crystal; symmetry; system; lab value; theory; result
MoSe; C2/m; non-spin-polarized; -; r2SCAN+rVV10; "density 6.98 g/cm³; cohesive energy 4.60 eV/atom; states at Fermi level 0.392 per eV per atom"
PbGe₂O₆; P3̄1m; -; -; AFQMC on cohesion (against r2SCAN); correction by AFQMC to the cohesive energy 0.08 eV per atom
HfTi₇MnB₁₈; C2; -; -; r2SCAN; bulk modulus 248 GPa
Sr3YFeN4; P21/m; -; -; r2SCAN; "density 4.57 g/cm³; energy above competing phases 180 meV/atom; cohesive energy 4.58 eV/atom"
NiPd; P6̄m2; u: 4.0, double counting: fixed, bands: pbesol, kelvin: 600; -; PBEsol+DMFT at 600 K with U = 4 eV and a fixed double counting, paramagnetic; "paramagnet's gap by DMFT 0.0 eV; mass enhancement by DMFT 1.63; electronic heat capacity coefficient γ by DMFT, per formula unit 35.7 mJ/(mol K²); paramagnet's largest lasting local moment along one axis by DMFT 0.48 μB; largest instantaneous local moment along one axis by DMFT 1.10 μB"
CaP; P6₃/mmc; -; -; r2SCAN; formation energy -1.3 eV/atom
Nb₂Fe₃Si; P6₃/mmc; double counting: fixed, bands: pbesol, kelvin: 600; -; PBEsol+DMFT at 600 K with a fixed double counting, paramagnetic; "paramagnet's gap by DMFT 0.0 eV; mass enhancement by DMFT 2.33; electronic heat capacity coefficient γ by DMFT, per formula unit 65.5 mJ/(mol K²); paramagnet's largest lasting local moment along one axis by DMFT 0.99 μB; largest instantaneous local moment along one axis by DMFT 2.00 μB"
BaB₅O₇N; P2₁; -; -; r2SCAN; "energy above competing phases 58 meV/atom; cohesive energy 6.62 eV/atom"
YCo3Si; P4/nmm; -; -; r2SCAN; "density 6.71 g/cm³; energy above competing phases 14 meV/atom; cohesive energy 5.01 eV/atom; states at Fermi level 0.51 per eV per atom"
Lu2MnO3(CN2); P-6m2; (10-10) surface; -; r2SCAN+rVV10; surface energy 1.1 J/m2
ZrTaB2; Pmc21; no spin; -; r2SCAN; "density 9.86 g/cm³; cohesive energy 7.31 eV/atom; states at Fermi level 0.271 per eV per atom"
SrW₅Si₃; Pmma; non-spin-polarized; -; r2SCAN; volume 18 Å³/atom
Zr₃V₂CrAs₃; I4/mmm; (112)-oriented surface; -; PBEsol; work function 3.7 eV
La₂ScGa; I4/mmm; -; -; r2SCAN; "largest atomic moment 0.23 μB; magnetisation 0.08 T; size of the spin polarisation at Fermi level 50 %"
PdS2O7; P21/c; (100) surface; -; r2SCAN+rVV10; ionization potential 7.4 eV
GeTcO₄; Cmmm; -; -; r2SCANh; formation energy -1.8 eV/atom
tulameenite (FePt₂Cu); -; (102)-oriented surface; -; r2SCAN; work function 5.0 eV
W₂MnB₂; P4/mbm; -; -; r2SCAN; theoretical band gap 0.0 eV
Zr₄MnRh₃; Im3̄m; -; -; r2SCAN; bulk modulus 174 GPa
InV₂O₄; I4₁/amd; -; -; r2SCAN+U; bulk modulus 181 GPa
W₅Mo; Cmmm; -; -; r2SCAN; volume 16 Å³/atom
Cu2AgP2; P21/c; -; -; r2SCAN+rVV10; formation energy 0.0 eV/atom
Fe2TcO5; P-3c1; -; -; r2SCAN+U; bulk modulus 227 GPa
SrCdFe₂O₆; R32; -; -; r2SCAN; "shear modulus 64 GPa; Young's modulus 172 GPa"
Hf₂Mn₄Ga₃C₃; Cmcm; -; -; r2SCAN; bulk modulus 121 GPa
Ni3C2; P-3m1; -; -; r2SCAN; formation energy 0.6 eV/atom
chalcopyrite BeSiAs₂; I4̄2d; -; -; r2SCAN; "shear modulus 64 GPa; Young's modulus 153 GPa"
MnCoGe₄; I4/m; (102)-oriented surface; -; r2SCAN; surface energy 0.8 J/m2
corundum-type Ga₂O₃; -; -; Ga2O3 (C2/m): volume 10.44 Å³/atom (273 K, diffraction); r2SCAN; volume 10 Å³/atom
Ni₃PdSb₃; R3̄m; -; -; r2SCAN; "density 9.01 g/cm³; energy above competing phases 21 meV/atom; cohesive energy 3.93 eV/atom; states at Fermi level 0.52 per eV per atom"
MnRu3; Pm-3m; (211) surface; -; r2SCAN; work function 4.4 eV
TaSb₂; C2/m; -; -; r2SCAN; magnetic moment 0.0 μB/atom